{"formula": "In₃AlGa₂N₆", "sg": "Cm", "xc": "PBEsol", "ΔH_f [eV per atom]": -0.35}
{"formula": "fluorite-type PtSn₂", "xc": "WC", "V/N [Å³ per atom]": 22.9, "experiment": "volume = 22.19 Å³/atom (diffraction)"}
{"formula": "ordered Zr₀.₂₅Ti₀.₇₅O₂", "sg": "Cm", "case": "neutral Zr-on-Ti antisite (ZrTi) (site 3 of 3), 36-atom cell", "xc": "PBE", "calculated largest energy gap near the Fermi level [eV]": 2.464, "calculated electronic gap between occupied and empty levels [eV]": 2.464}
{"formula": "AlTaO₄ (aluminum orthotantalate)", "sg": "P2/c", "case": "neutral missing Ta atom (VTa), 24-atom cell", "xc": "r²SCAN", "total magnetization of the cell [Bohr magnetons]": 5, "largest atomic spin magnetic moment [Bohr magnetons]": 0.767}
{"formula": "IrSi (iridium monosilicide)", "sg": "P2₁3", "case": "(001)-oriented surface, 4.7 Å film", "xc": "HSE06", "remark": "doubtful: the step to a band edge, which was taken from another method's bands, may not hold here", "E_vac − E_VBM [eV]": 5.14}
{"formula": "HfTi₂N₃", "sg": "P-3m1", "xc": "PET-OMat-S (machine-learned potential)", "stiffness matrix element C44 [GPa]": 168.6, "ν_H": 0.256, "isotropic aggregate V_P [km s⁻¹]": 7.287, "polycrystalline transverse sound velocity [km s⁻¹]": 4.175, "elastic Debye temperature θ_D [K]": 633.4}
{"formula": "FeB (iron monoboride)", "sg": "Pnma", "case": "(001)-oriented surface, 4.0 Å film", "xc": "PBEsol", "γ_surf [J/m²]": 3.23}
{"formula": "austenite (elemental iron)", "case": "(001)-oriented surface, 7.0 Å film", "xc": "revPBE", "remark": "not the ground state", "work function [eV]": 4.50, "experiment": "Fe (γ, Fm-3m): work function = 4.68 eV (flagged relatively uncertain, photoemission)"}
{"formula": "rock-salt SrTe", "sg": "Fm-3m", "case": "As substituting for Te, 1 in 16", "xc": "LDA", "remark": "doubtful", "total magnetization of the cell [Bohr magnetons]": 0.236, "largest atomic spin magnetic moment [Bohr magnetons]": 0.136}
{"formula": "NbSiC₂", "sg": "P3m1", "case": "C-site P (PC) (site 2 of 6), 1 in 18", "xc": "r²SCAN", "mean density of states in a window of roughly ±0.4 eV centred on E_F [states/eV per atom]": 0.347}
{"formula": "zinc-blende boron monophosphide(110)", "case": "6.4 Å film", "xc": "r2SCAN+D4", "E_vac − E_VBM [eV]": 5.97}
{"formula": "W2Ag", "sg": "Fmmm", "case": "(001) surface, 6.9 Å film", "xc": "EAM (force field)", "γ_surf [J/m²]": 3.08}
{"formula": "rock-salt nickel monohydride", "xc": "PBEsol", "V/N [Å³ per atom]": 6.2}
{"formula": "Li₂NbBiO₆(11-20)", "sg": "R-3", "case": "7.8 Å film", "xc": "HSE03", "calculated minimum direct band gap [eV]": 2.220}
{"formula": "ordered Ge₀.₃₇₅Si₀.₆₂₅", "sg": "Cm", "xc": "LDA", "a [Å]": 14.40, "b lattice parameter [Å]": 3.866, "cell parameter along the c axis [Å]": 6.683}
{"formula": "PbSi₄CGe₄", "sg": "Imm2", "case": "Ge-site Sb (SbGe) (site 1 of 4), 12.5% Sb", "xc": "r²SCAN", "mean density of states in a window of roughly ±0.4 eV centred on E_F [states/eV per atom]": 0.154}
{"formula": "ordered CdTe₀.₂₅S₀.₂₅Se₀.₅", "sg": "Cm", "xc": "r²SCAN", "hole eff. mass (directional harmonic avg.) [mₑ]": 0.276, "alloy formation enthalpy from the Cm parent compounds Cd₂SSe and Cd₂TeSe [meV atom⁻¹]": 13.26}
{"formula": "ordered BaSn₂.₅Ge₀.₅", "sg": "Amm2", "xc": "PET-OMAD-S (machine-learned potential)", "V/N [Å³ per atom]": 29.7}
{"formula": "half-Heusler TiPtSn", "case": "Ti-site Ta (TaTi), 1 in 8", "xc": "AM05", "remark": "doubtful: it includes the strain energy of another functional's geometry", "substitutional energy [eV]": 1.63}
{"formula": "ZnTe (zinc telluride)", "case": "(110)-oriented surface, 10.9 Å film", "xc": "HSEsol", "calculated E_gap [eV]": 2.40, "experiment": "bulk ZnTe (cubic, F-43m): band gap = 2.28 eV (300 K, direct)"}
{"formula": "ordered Ge₀.₁₂₅Si₀.₈₇₅", "sg": "P-4m2", "case": "neutral O in an interstitial position (Oᵢ), under -3% of biaxial strain in the (001) plane, 32-atom cell, Si-rich", "xc": "LAK", "remark": "doubtful: it includes the strain energy of another functional's geometry", "formation energy [eV]": -2.41}
{"formula": "ordered Cd₀.₇₅Hg₀.₂₅S₀.₅Se₀.₅", "sg": "Pmm2", "case": "S-site P (PS) (next to 2 Cd and 2 Hg), 1 in 8", "xc": "PBEsol", "substitutional energy [eV]": 1.72}
{"formula": "MnP-type palladium monosilicide(010)", "sg": "Pnma", "case": "3.5 Å film", "xc": "r²SCAN", "remark": "doubtful: it includes the strain energy of another functional's geometry", "γ_surf [J/m²]": 1.43}
{"formula": "In2Ga2AsSb3", "sg": "P1", "case": "neutral In-on-Ga antisite (next to 1 As and 3 Sb), 32-atom cell", "xc": "r2SCAN+D4", "calculated electronic gap between occupied and empty levels [eV]": 0.022}
{"formula": "α-CsCl", "sg": "Pm-3m", "case": "(110) surface, 11.2 Å film", "xc": "RPBE", "E_vac − E_VBM [eV]": 5.20, "experiment": "CsCl (Pm-3m): ionisation energy = 7.71 eV (photoelectric threshold)"}
{"formula": "Cu (copper)", "case": "(001)-cut slab, about 11 Å thick", "xc": "PBE", "mean density of states in a window of roughly ±0.2 eV centred on E_F [states/eV per atom]": 0.333}
{"formula": "TlIn", "sg": "R-3m", "case": "(11-20) surface, 5.2 Å film", "xc": "r²SCAN", "mean density of states in a window of roughly ±0.2 eV centred on E_F [states/eV per atom]": 0.554}
{"formula": "ReSTe", "sg": "I-4m2", "case": "neutral S vacancy, 24-atom cell", "xc": "PBEsol", "remark": "doubtful", "total magnetization of the cell [Bohr magnetons]": 0.351, "largest atomic spin magnetic moment [Bohr magnetons]": 0.248}
{"formula": "InAlO2", "sg": "P63/mmc", "case": "Pt substituting for In, 1 in 8", "xc": "PBE", "remark": "doubtful", "total magnetization of the cell [Bohr magnetons]": 0.202, "largest atomic spin magnetic moment [Bohr magnetons]": 0.024}
{"formula": "NaCd₂Ga", "sg": "F-43m", "xc": "MACE-MPA-0 (machine-learned potential)", "V/N [Å³ per atom]": 22.6}
{"formula": "ordered Mg₃Sb₀.₅As₁.₅", "sg": "R-3m", "xc": "SCAN", "remark": "doubtful: the cell and its end members may not have kept one structure", "alloy formation enthalpy from the Pn-3m parent compounds Mg₃As₂ and Mg₃Sb₂ [meV atom⁻¹]": 5.788}
{"formula": "Pb2ZrTiO6", "sg": "Pm", "case": "neutral Ti interstitial, 30-atom cell", "xc": "r²SCAN", "calculated largest energy gap near the Fermi level [eV]": 1.869, "calculated electronic gap between occupied and empty levels [eV]": 0.431}